| formula | space group | case | theory | remark | result | experiment |
|---|---|---|---|---|---|---|
| As2GaIn6P5 | #107 | - | GGA-PBEsol | doubtful: the average over energy may be far from the value at the Fermi level itself, and can even change the other way | density of states within about 0.4 eV of the Fermi level 0.439 states/eV per atom | - |
| Pb2HfNbO6 (lead hafnium niobium oxide) | #225 | - | revTPSS | - | density of states within about 0.4 eV of the Fermi level 0.378 states/eV per atom | - |
| InRuSn4 intermetallic | #140 | - | GGA-PBE | - | density of states within about 0.4 eV of the Fermi level 0.520 states/eV per atom; shear modulus (Hill average) 20.59 GPa; Young's modulus (Hill average) 55.85 GPa; elastic constant C11 109.0 GPa; elastic constant C12 36.30 GPa; elastic constant C13 46.07 GPa | - |
| NbW3S8 (niobium tungsten sulfide) | #25 | - | DFT-LDA | - | density of states within about 0.4 eV of the Fermi level 0.225 states/eV per atom | - |
| ordered NbMoS0.5Se3.5 | #156 | - | GFN1-xTB (tight binding) | - | density of states within about 0.4 eV of the Fermi level 0.521 states/eV per atom | - |
| Ba2CdSnH8 (barium cadmium tin hydride) | #99 | - | PBE+D3(BJ) | - | density of states within about 0.4 eV of the Fermi level 0.073 states/eV per atom | - |
| NbSe2Te6W3 | #6 | - | optB88-vdW | - | density of states within about 0.4 eV of the Fermi level 0.354 states/eV per atom | - |
| MnPd2Sb | P4/mmm | spins alternating (110) planes | AM05 | - | density of states within about 0.4 eV of the Fermi level 0.609 states/eV per atom; largest spin moment on one atom 3.826 μB | MnPd2Sb (Fm-3m): ordered moment 4.4 μB (for Mn, magnetic and neutron diffraction study) |
| LaRh3 | R-3m | - | RPBE | - | density of states within about 0.4 eV of the Fermi level 1.014 states/eV per atom | - |
| Ca3MnReO7 (calcium manganese rhenium oxide) | #107 | - | TPSS | - | density of states within about 0.4 eV of the Fermi level 0.237 states/eV per atom; spin polarisation near the Fermi level 18.67 %; largest spin moment on one atom 2.855 μB | - |
| PdPt2Te3 (palladium platinum telluride) | #36 | - | GGA-PBE | - | density of states within about 0.4 eV of the Fermi level 0.554 states/eV per atom | - |
| ordered Si3.5Ge1.5C2 | #160 | at a pressure of 3 GPa | rev-vdW-DF2 | - | density of states within about 0.4 eV of the Fermi level 0.237 states/eV per atom | - |
| B5GaN3P3 | #156 | at a pressure of 1.5 GPa | GFN1-xTB (tight binding) | - | density of states within about 0.4 eV of the Fermi level 0.093 states/eV per atom | - |
| AlC2Ta3 MAX phase | - | +3.6% (0001) biaxial strain, out-of-plane dimension fixed | GGA-PBEsol | - | density of states within about 0.4 eV of the Fermi level 0.310 states/eV per atom; energy relative to the unstrained cell 55.59 meV/atom; mean in-plane stress, positive in tension 17.07 GPa | - |
| Hf3MoN4 | Pmn21 | +0.8% uniaxial strain along [001] | GGA-PBE | - | density of states within about 0.4 eV of the Fermi level 0.385 states/eV per atom | - |
| C5Ge3Si6Sn2 | #156 | - | TPSS | - | density of states within about 0.4 eV of the Fermi level 0.171 states/eV per atom | - |